First-principles data

Ba2CuO2Cl2 in I4/mmm, tetragonal by r2SCAN+rVV10 => V/N 20 Å³/atom
Pb2Hg2ZnSe5 in I-4m2, tetragonal by PET-MAD-S 1.6 (machine-learned potential) => V/N 32 Å³/atom
C2H2N6O4 in P21/c, at 2 GPa by HSE06+D3(BJ) => V/N 10 Å³/atom [measured: C2H2N6O4 (P21/c) at ambient pressure: volume 11.47 Å³/atom (293 K, diffraction)]
Sr2CuSb2O8 in C2/m, monoclinic by optB88-vdW => V/N 17 Å³/atom
K2PbI4 in Imma, orthorhombic by PET-OMat-S (machine-learned potential) => V/N 45 Å³/atom
Xe in Fm-3m, cubic by PBEsol+D3 => V/N 54 Å³/atom
Sc6MgZnO2 in Fm-3m, cubic, ε_biax = +1.6% in the (110) plane by PBEsol => V/N 17 Å³/atom
V2Ru4ZnSi in P4/nmm, tetragonal by PBEsol => V/N 13 Å³/atom
Au3Bi in I4/mmm by BEEF-vdW => V/N 22 Å³/atom
WTa5Al2 in P-4m2, tetragonal by HSE06 => V/N 17 Å³/atom
YGaSn in P6/mmm, hexagonal by SevenNet-0 (machine-learned potential) (remark: doubtful: it relaxed to a cell whose proportions differ from the given one's by over 8%) => V/N 24 Å³/atom
Rh3Ni3Cu in Cm, monoclinic by r2SCAN => V/N 12 Å³/atom
NbCoCu4 in F-43m, cubic, ε_biax = -3% in the (001) plane by r2SCAN+rVV10 => V/N 12 Å³/atom
HfNi6Ge6 in P6/mmm, +1.5% biaxial strain in the (0001) plane by r2SCAN => V/N 14 Å³/atom
InSiO in R-3m by MACE-MPA-0 (machine-learned potential) => V/N 17 Å³/atom
UNi2Ge2 in I4/mmm, tetragonal by mBEEF => V/N 16 Å³/atom [measured: volume 15.96 Å³/atom (diffraction)]
Fe8Al3 in R-3m, spins ferromagnetic by PBEsol => V/N 12 Å³/atom
Au3BiTe4 in I4/mmm, tetragonal by PBEsol => V/N 25 Å³/atom
Ti3O in R32, rhombohedral by PBEsol => V/N 13 Å³/atom [measured: Ti3O (P-31c): volume 13.72 Å³/atom (diffraction)]
W3N in P6_322, hexagonal by MACE-MPA-0 (machine-learned potential) => V/N 14 Å³/atom
NbIrCuAl in P-43m, cubic by PBEsol => V/N 15 Å³/atom
TaPd2Ni in I4/mmm by PBEsol => V/N 14 Å³/atom
Ta2Co in I4/mcm, tetragonal, under uniaxial strain of +1.6% in the [001] direction by PET-OMAD-S (machine-learned potential) => V/N 15 Å³/atom [measured: unstrained Ta2Co (I4/mcm): volume 15.49 Å³/atom (diffraction)]
CrMoO6 in P4/mmm, tetragonal by r2SCAN => V/N 13 Å³/atom